BEEF-vdW run on Sc₅Bi₄Te [#139] finished: cell volume per atom = 27.5 Å^3/atom
r2SCAN+SOC run on Rh₂Al₂Sn [#164] finished: cell volume per atom = 16.7 Å^3/atom
DFT-PBEsol run on CoNi₃Fe₂ [#156] finished: cell volume per atom = 10.7 Å^3/atom
OFR2 run on Cu₃Ga [#225] finished: cell volume per atom = 12.0 Å^3/atom
rev-vdW-DF2 run on Pd₇Tl [#225] finished: cell volume per atom = 16.0 Å^3/atom
DFT-HSE06 run on Pb [#139] finished: cell volume per atom = 30.9 Å^3/atom; vs measured: Pb (Fm-3m): volume = 30.32 Å³/atom (diffraction)
r2SCAN+D4 run on C₃₈H₂₂ [#14] finished: cell volume per atom = 10.3 Å^3/atom; vs measured: volume = 10.64 Å³/atom (173 K, diffraction)
PET-OMAD-S (machine-learned potential) run on Zr₂N₂Te [#194] finished: cell volume per atom = 16.3 Å^3/atom
DFT-r2SCAN run on Cd₅BeS₃Te₃ [#8], (001) biaxial strain, ε = -2.4% finished: cell volume per atom = 27.1 Å^3/atom
DFT-HSE06 run on Co₂AlSn₂ [#164], (10-10) biaxial strain, ε = +2% finished: cell volume per atom = 15.9 Å^3/atom
DFT-PBEsol run on LaCo₂As₂ [#139] finished: cell volume per atom = 16.6 Å^3/atom; vs measured: volume = 17.21 Å³/atom (298 K, diffraction)
DFT-r2SCAN run on Li5HF4 [R-3m], +1.5% biaxial strain in the (0001) plane finished: cell volume per atom = 8.1 Å^3/atom